First-principles data

hybrid DFT (HSE06) gives tetragonal ordered Mg0.5Hg0.25Zn0.25S (No. 121) a calculated band gap of 2.83 eV.

DFT (r2SCAN) gives hexagonal YRh5 (0001) (No. 191) a surface energy of 2.11 J/m2.

As measured, PdSb (P63/mmc) has a superconducting temperature of 1.5 K (B8_1). isotropic Eliashberg theory in r²SCAN predicts that NiAs-type palladium antimonide has a superconducting temperature by isotropic Eliashberg theory in r2SCAN of 1.0 K.

Experiment gives In0.75Al0.25P (alloy, P63mc) a band gap of 2.05 eV (nanostructure, 300 K, cathodoluminescence). hybrid DFT (HSE06) gives tetragonal ordered In0.75Al0.25P (No. 121) a calculated least direct gap of 2.00 eV, a density of 4.24 g/cm³ and an energy above competing phases of 5 meV/atom.